Computed values

| Formula | Symmetry | System | lab value | Theory | Remark | Result |
|---|---|---|---|---|---|---|
| Mg3MnTe4(102) surface | I-42m | - | - | r2SCAN+rVV10 | - | ionization energy 5.80 eV |
| Ba2CdO3 | C2/c | - | - | the study of doping limits (r2SCAN, against HSE06's band edges) | - | CBM energy minus n-type Fermi-level pinning energy 0.38 eV; p-type dopability limit above the valence band edge 0.62 eV |
| Ca4ZrN4 | P-1 | (111) surface | - | r²SCAN | - | surface energy γ 1.23 J/m² |
| Mo3C2 | R-3c | - | Mo3C2 (phase not stated): formation enthalpy = -64 kJ/mol | r²SCAN | - | heat of formation -0.07 eV per atom |
| Zr3NiAs2 | Pnma | - | - | r²SCAN | - | heat of formation -1.05 eV per atom |
| Sc3Bi2P | P-3m1 | - | - | r²SCAN | - | ρ 6.73 g/cm3; atomization energy per atom 4.42 eV per atom; density of states at the Fermi level 0.267 per eV per atom |
| ZrTe5 | Cmcm | (010) surface | - | r2SCAN+D4 | - | surface energy γ 0.11 J/m² |
| CuHg2AlS4 | I-4 | gap: HSE06, wavelength: 589, thickness: 500 | - | an independent-particle absorption spectrum (r2SCAN, shifted to HSE06's gap) | - | calculated absorption onset offset E_onset − Eg 0.02 eV; refractive index at a wavelength of 589 nm 2.85; optical birefringence at 589 nm 0.085 |
| CuCdAlS3 | C2221 | carriers: holes | - | HSE06 with spin-orbit coupling where it matters, at 300 K | - | density of states effective mass of holes calculated with the HSE06 hybrid functional 4.34 m_0 |
| Hg15Cd16ZnO32 | C2/m | - | - | r2SCANh | - | calculated Eg (with SOC) 1.84 eV; ρ 8.85 g/cm3; decomposition energy (negative if stable) 18 meV/atom |
| RbNa2Bi(011) surface | Pmmn | - | - | r2SCAN+rVV10 | - | surface energy γ 0.27 J/m² |
| WMo7Se16 | Cm | - | - | r2SCAN+rVV10 | - | compression modulus 50 GPa |
| Na5TbMo4O16 | I41/a | (301) surface | - | r²SCAN | perhaps lowered by a distortion | surface energy γ 0.50 J/m² |
| FePt2 | I4/mmm | - | - | r²SCAN | - | net magnetic moment μ 1.30 μB per atom |
| Nb3Cd2N | P4132 | - | - | r²SCAN | - | calculated bandgap 0.00 eV |
| NaSr2Ta3O9 | P-3m1 | - | - | r²SCAN | - | V/N 12.8 Å3/atom |
| MgIn2SnAs4 | I-42m | bromine interstitial defect (Br_i) | - | a hydrogen-like model (on r2SCAN+rVV10's band mass) | a hydrogen-like estimate | position of the defect's donor level below E_CBM 0.01 eV; deepest defect transition level, from the nearer of the VBM and CBM 0.01 eV |
| Zn4P6ON12 | I-43m | - | - | r2SCAN+rVV10 | - | ρ 4.09 g/cm3; decomposition energy (negative if stable) -8 meV/atom; atomization energy per atom 4.58 eV per atom |
| stannite Cu2CdSnSe4 | I-42m | - | - | PBEsol | - | compression modulus 63 GPa |
| MgS | F-43m | - | - | QSGW | - | calculated bandgap 6.33 eV |
| L10 FeNi | P4/mmm | - | volume = 11.49 Å³/atom (diffraction) | r²SCAN | - | V/N 11.2 Å3/atom |
| YAl3N4 | Cm | - | - | r2SCAN, averaged at 300 K, over all directions | - | mean hole effective mass mh* 2.98 m_0 |
| Ca3Ni4Ge4 | I-43m | - | - | r²SCAN | - | net magnetic moment μ 0.00 μB per atom |
| Mn13Fe11O32 | P-1 | - | - | r2SCAN+U | - | V/N 11.1 Å3/atom |